Calculated properties

hexagonal Co2 In1 Ni2 Sb1 [P-6m2, no. 187] / DFT (r2SCAN) (remark: not the ground state; doubtful) / C44 31.05 GPa / VRH Poisson's ratio 0.350 / isotropic aggregate V_P 4.700 km/s / polycrystalline transverse sound velocity 2.256 km/s / elastic-constant Debye temperature T_D 314.4 K
TiAuAl [P-6m2] / PET-OMat-S (machine-learned potential) / C44 52.70 GPa / VRH Poisson's ratio 0.295 / isotropic aggregate V_P 4.726 km/s / polycrystalline transverse sound velocity 2.547 km/s / elastic-constant Debye temperature T_D 330.7 K
tetragonal Cu4 Ni4 Pt1 [I4/mmm, no. 139] / EAM (force field) / C44 106.7 GPa / VRH Poisson's ratio 0.315 / isotropic aggregate V_P 4.887 km/s / polycrystalline transverse sound velocity 2.541 km/s / elastic-constant Debye temperature T_D 376.3 K
tetragonal La1 Ru1 Sn3 [I4mm, no. 107] / PET-OMat-S (machine-learned potential) / C44 19.71 GPa / VRH Poisson's ratio 0.350 / isotropic aggregate V_P 3.685 km/s / polycrystalline transverse sound velocity 1.769 km/s / elastic-constant Debye temperature T_D 200.6 K
trigonal B1 In1 P1 Sb1 [P3m1, no. 156] / PET-OMAD-S (machine-learned potential) / C44 31.40 GPa / VRH Poisson's ratio 0.259 / isotropic aggregate V_P 4.914 km/s / polycrystalline transverse sound velocity 2.805 km/s / elastic-constant Debye temperature T_D 334.2 K
trigonal Br6 Cs1 Sb1 Sr1 [P312, no. 149] / PET-MAD-S 1.6 (machine-learned potential) / C44 5.40 GPa / VRH Poisson's ratio 0.369 / isotropic aggregate V_P 2.139 km/s / polycrystalline transverse sound velocity 0.974 km/s / elastic-constant Debye temperature T_D 92.05 K
cubic Pt2 Sc1 Y1 [Fm-3m, no. 225] / DFT-PBEsol / C44 20.92 GPa / VRH Poisson's ratio 0.410 / isotropic aggregate V_P 3.836 km/s / polycrystalline transverse sound velocity 1.500 km/s / elastic-constant Debye temperature T_D 189.8 K
Hf3N [P6322] / PET-MAD-S 1.6 (machine-learned potential) / C44 95.87 GPa / VRH Poisson's ratio 0.242 / isotropic aggregate V_P 4.471 km/s / polycrystalline transverse sound velocity 2.607 km/s / elastic-constant Debye temperature T_D 334.3 K
TiCo2Al2 [I4mm] / PET-OMat-S (machine-learned potential) / C44 103.0 GPa / VRH Poisson's ratio 0.274 / isotropic aggregate V_P 6.711 km/s / polycrystalline transverse sound velocity 3.746 km/s / elastic-constant Debye temperature T_D 529.9 K
rhombohedral Ag1 Ba2 F1 O2 [R-3m, no. 166] / DFT-PBEsol / C44 11.90 GPa / VRH Poisson's ratio 0.383 / isotropic aggregate V_P 3.521 km/s / polycrystalline transverse sound velocity 1.536 km/s / elastic-constant Debye temperature T_D 184.2 K
tetragonal Ca3 Sr1 Zn2 [P4/mmm, no. 123] / PET-OMAD-S (machine-learned potential) / C44 16.77 GPa / VRH Poisson's ratio 0.218 / isotropic aggregate V_P 3.858 km/s / polycrystalline transverse sound velocity 2.317 km/s / elastic-constant Debye temperature T_D 244.3 K
hexagonal Ba2 Bi1 Li2 Sb1 [P-6m2, no. 187] / PET-OMat-S (machine-learned potential) / C44 22.73 GPa / VRH Poisson's ratio 0.197 / isotropic aggregate V_P 3.263 km/s / polycrystalline transverse sound velocity 2.005 km/s / elastic-constant Debye temperature T_D 204.9 K
1T-zirconium(IV) sulfide / rVV10 / C44 9.81 GPa / VRH Poisson's ratio 0.241
tetragonal Ir3 Zn1 [I4/mmm, no. 139] / PET-OMAD-S (machine-learned potential) / C44 206.0 GPa / VRH Poisson's ratio 0.288 / isotropic aggregate V_P 5.204 km/s / polycrystalline transverse sound velocity 2.839 km/s / elastic-constant Debye temperature T_D 393.0 K
tetragonal Co1 Fe3 Mn1 Ni1 [P4mm, no. 99] / MEAM (force field) / C44 74.84 GPa / VRH Poisson's ratio 0.357 / isotropic aggregate V_P 5.599 km/s / polycrystalline transverse sound velocity 2.644 km/s / elastic-constant Debye temperature T_D 390.4 K
tetragonal Fe4 Rh5 Zn1 [P4/mmm, no. 123] / PET-OMat-S (machine-learned potential) / C44 104.8 GPa / VRH Poisson's ratio 0.330 / isotropic aggregate V_P 5.300 km/s / polycrystalline transverse sound velocity 2.671 km/s / elastic-constant Debye temperature T_D 373.4 K
tetragonal Fe1 Ta1 V1 [P4/nbm, no. 125] / MACE-MPA-0 (machine-learned potential) / C44 42.58 GPa / ω_max(Γ) of the simulation cell 243.8 cm-1 / VRH Poisson's ratio 0.345 / isotropic aggregate V_P 4.630 km/s / polycrystalline transverse sound velocity 2.253 km/s / elastic-constant Debye temperature T_D 311.7 K
LuBiO2 [R-3m] / MACE-MPA-0 (machine-learned potential) / C44 19.76 GPa / VRH Poisson's ratio 0.345 / isotropic aggregate V_P 4.307 km/s / polycrystalline transverse sound velocity 2.097 km/s / elastic-constant Debye temperature T_D 269.8 K
trigonal F6 Hg1 Li1 Rb1 [P312, no. 149] / PET-MAD-S 1.6 (machine-learned potential) / C44 11.91 GPa / VRH Poisson's ratio 0.341 / isotropic aggregate V_P 3.036 km/s / polycrystalline transverse sound velocity 1.493 km/s / elastic-constant Debye temperature T_D 192.7 K
Cu2ZnSnS4 [I-42m] / DFT (r2SCAN) / C44 43.99 GPa / VRH Poisson's ratio 0.319 / isotropic aggregate V_P 5.104 km/s / polycrystalline transverse sound velocity 2.631 km/s / elastic-constant Debye temperature T_D 324.2 K; vs observed: Cu2ZnSnS4 (I-4): Debye temperature = 302 K (single crystal, calorimetric, heat capacity below 7 K)
tetragonal Ca1 Mg4 Pd2 [P42/mnm, no. 136] / MACE-MPA-0 (machine-learned potential) / C44 29.23 GPa / VRH Poisson's ratio 0.327 / isotropic aggregate V_P 4.521 km/s / polycrystalline transverse sound velocity 2.290 km/s / elastic-constant Debye temperature T_D 274.7 K
Ru2AuAl3 [P4/mmm] / SevenNet-0 (machine-learned potential) / C44 25.32 GPa / VRH Poisson's ratio 0.379 / isotropic aggregate V_P 4.451 km/s / polycrystalline transverse sound velocity 1.966 km/s / elastic-constant Debye temperature T_D 271.6 K
trirutile zinc tantalate / SevenNet-0 (machine-learned potential) / C44 69.85 GPa / VRH Poisson's ratio 0.320
rhombohedral In5 N1 P4 [R3m, no. 160] / PET-MAD-S 1.6+D3(BJ) (machine-learned potential) / C44 28.66 GPa / VRH Poisson's ratio 0.307 / empirical Vickers hardness estimate 5.015 GPa / isotropic aggregate V_P 4.840 km/s / polycrystalline transverse sound velocity 2.553 km/s / elastic-constant Debye temperature T_D 297.9 K